{"compound": "SnGeHf2O6", "system": "substitutional Zr on the Hf site (Zr_Hf) in a sheet, on 1 of 6 sublattice sites", "method": "r2SCAN", "remark": "doubtful", "ionization potential (IP) [eV]": 6.24}
{"compound": "CdMg4S5", "space_group": "Cm, No. 8", "system": "neutral vacant S site (Va_S) (site 4 of 5), simulation box of 30 atoms", "method": "HSE06@PBE", "calculated width of the largest electronic gap close to E_F [eV]": 2.994, "calculated E_gap (HOMO-LUMO) [eV]": 2.994}
{"compound": "GaSe", "space_group": "P63/mmc, No. 194", "system": "(10-10) slab, film thickness 13.1 Å", "measured": "GaSe (P-6m2): work function = 5.2 eV (ultraviolet photoemission in ultrahigh vacuum)", "method": "LDA", "E_vac − E_F [eV]": 5.10}
{"compound": "CdZnO2", "space_group": "R3m", "system": "(11-20) surface, 6.7 Å film", "method": "PBEsol", "surface energy [J m-2]": 0.76}
{"compound": "InSb-I", "system": "neutral vacant In site (Va_In), 32-atom supercell, In-rich conditions", "method": "PBE", "remark": "doubtful", "formation enthalpy [eV]": 1.99}
{"compound": "Al3AsSb2", "space_group": "Imm2, No. 44", "method": "PBEsol", "calculated band gap [eV]": 0.92}
{"compound": "EuAg4Au", "space_group": "Cmmm, No. 65", "method": "PBEsol", "magnetization M [μ_B/atom]": 1.18}
{"compound": "VNbO4", "space_group": "P-421m, No. 113", "system": "(100) slab, film thickness 7.0 Å", "method": "SevenNet-l3i5 (machine-learned potential)", "surface energy [J m-2]": 0.94}
{"compound": "Y3TlSi", "space_group": "Pm-3m, No. 221", "method": "PBEsol", "unit cell dimension a [Å]": 5.301, "mass density [g/cm³]": 5.565, "average nearest-neighbor distance [Å]": 2.870, "average distance d_avg from Si to the 6 nearest atoms [Å]": 2.651}
{"compound": "WSSe", "system": "neutral Se-on-S antisite (Se_S) in a sheet, simulation box of 36 atoms", "method": "HSE06@PBE", "remark": "doubtful", "EA [eV]": 3.62}
{"compound": "8H-ZnS", "measured": "band gap = 3.83 eV (8H)", "method": "HSE06", "calculated width of the largest electronic gap close to E_F [eV]": 3.489, "calculated E_gap (HOMO-LUMO) [eV]": 3.489}
{"compound": "wurtzite CdS", "space_group": "P63mc, No. 186", "system": "(11-20) slab, film thickness 8.4 Å", "measured": "CdS (P63mc): ionisation energy = 7.26 eV (photoemission)", "method": "HSE06", "ionization potential (IP) [eV]": 6.76}
{"compound": "In3PSb2", "space_group": "Imm2", "method": "PET-OMat-S (machine-learned potential)", "ΔH_f [eV atom⁻¹]": -0.13}
{"compound": "W2MoGeSi5", "space_group": "Cm, No. 8", "system": "(010) slab, film thickness 6.8 Å", "method": "PBEsol", "E_vac − E_F [eV]": 4.38}
{"compound": "In2SiS", "space_group": "R3m", "system": "(11-20) surface, 6.4 Å film", "method": "LDA", "average nearest-neighbor distance [Å]": 2.543, "slab thickness between the outermost nuclei [Å]": 5.156, "shortest nearest-neighbor distance [Å]": 2.514}
{"compound": "Sc2PBr3", "space_group": "P4/mmm, No. 123", "method": "PBEsol", "density of states N(E) averaged over approximately E_F ± 0.4 eV [states/eV per atom]": 0.331}